Task: estimate the HSE06 hybrid DFT result for an ultrathin sheet of GeP (germanium phosphide) (biaxial in-plane strain ε = +0.75%).
Answer: calculated smallest direct gap 2.649 eV

Task: estimate the MACE-MPA-0 (machine-learned potential) result for NbZrO4 [R-3m].
Answer: lowest optical phonon at the zone centre (negative if imaginary) 98.13 cm⁻¹

Q: What does DFT (PBE) give for Al2Ga2P3As [Pm] (-1.6% uniaxial strain along [100])?
A: The mean electron effective mass is 0.30 m_e.

Task: estimate the DFT-LDA result for VRb2PAs [Immm].
Answer: net magnetic moment 0.41 μB/atom

Q: What does PET-OMAD-S+D3(BJ) (machine-learned potential) give for CuGaAsBr [I212121] (-0.75% uniaxial strain along [100])?
A: The energy relative to the unstrained cell is 0.141 meV/atom and the uniaxial stress, positive in tension is -0.274 GPa.

Task: estimate the DFT-LDA result for AlScGaInO6 [Cm] (+1.5% uniaxial strain parallel to [010]).
Answer: calculated smallest direct gap 2.403 eV

Task: estimate the MACE-MPA-0 (machine-learned potential) result for AlF3 (aluminum fluoride) [Pm-3m] (+1.5% biaxial strain parallel to (111)).
Answer: energy relative to the unstrained cell 3.545 meV/atom and mean in-plane stress, positive in tension 3.087 GPa

Task: estimate the PET-OMat-S (machine-learned potential) result for NiSb (nickel antimonide) [Fm-3m].
Answer: volume 18.2 Å³/atom
Experimentally, NiSb (P63/mmc) has a volume of 17.28 Å³/atom (diffraction).

Task: estimate the SCAN result for Au2Pb [Fd-3m] (+2.4% biaxial strain in the (110) plane).
Answer: mean in-plane stress, positive in tension 2.075 GPa

Q: What does DFT-LDA give for ordered Sn0.5Si0.5O2 [Cmmm] (pressure: 3 GPa)?
A: The mean electron effective mass is 0.30 m_e.

Q: What does DFT (PBEsol) give for CaF2 [Fm-3m] (-2.4% biaxial strain in the (001) plane)?
A: The volume is 12.8 Å³/atom.
As measured, unstrained CaF2 (Fm-3m) has a volume of 13.59 Å³/atom (diffraction).

Task: estimate the DFT (PBE) result for ordered ZnS0.5Se0.5 [P-4m2] (+1.2% uniaxial strain parallel to [001]).
Answer: volume 21.9 Å³/atom